wurtzite BeSe (space group P6$_{3}$mc), (0001) plane strained biaxially by +1.5%
functional: PBEsol
lowest ω$_{opt}$(Γ) (< 0 if imaginary): 94.80 cm⁻¹
mean high-frequency relative permittivity: 6.087
experiment: unstrained BeSe (F-43m): electronic permittivity = 6.1

tetragonal ordered Hf$_{0.5}$Zr$_{0.5}$O$_{2}$ (space group I4$_{1}$/a)
functional: PBEsol
total energy with respect to the P$\bar{4}$m2 structure: -0.28 meV per atom

orthorhombic HfSiO$_{4}$ (space group Cmmm)
functional: LDA
theoretical smallest direct gap: 1.525 eV

rhombohedral Al$_{2}$LuBO$_{6}$ (space group R32)
functional: PBEsol
volume per atom: 9.3 Å^3/atom

trigonal ordered Ge$_{0.5}$Si$_{0.5}$O$_{2}$ (space group P3), P3 ordered phase, 62% dissimilar pairs
functional: PBE
volume per atom: 17.1 Å^3/atom

Hf3S5Te, sheet, +1.5% biaxial strain in its plane
functional: r2SCAN
ionisation energy: 6.30 eV

orthorhombic TiZnCu$_{2}$S$_{4}$ (space group Pmn2$_{1}$)
functional: r2SCAN
volume per atom: 18.9 Å^3/atom

Li3PS2Se2 (space group P21)
functional: PET-OMAD-S (machine-learned potential)
formation energy: -0.84 eV/atom

trigonal ordered In$_{0.25}$Ga$_{0.75}$Se$_{0.625}$S$_{0.375}$ (space group P3m1), +0.8% uniaxial deformation along [11$\bar{2}$0]
functional: PBE+D3(BJ)
volume per atom: 24.6 Å^3/atom

NbW2Mo2 (space group Fmm2), -1.5% biaxial strain in the (001) plane
functional: rSCAN
theoretical band gap: 0.00 eV

W3AlC2 (space group P63/mmc)
functional: PET-OMat-S (machine-learned potential)
elastic stiffness c44: 121.5 GPa
ν (Hill average): 0.308
longitudinal wave speed c$_{L}$ in a polycrystal: 5.249 km s⁻¹
aggregate shear-wave velocity V$_{S}$: 2.765 km s⁻¹
Debye temperature from elastic wave velocities: 396.4 K

orthorhombic ordered W$_{0.5}$Mo$_{0.5}$ (space group Cmmm), (001) plane strained biaxially by -3%
functional: PET-OMat-S (machine-learned potential)
volume per atom: 15.4 Å^3/atom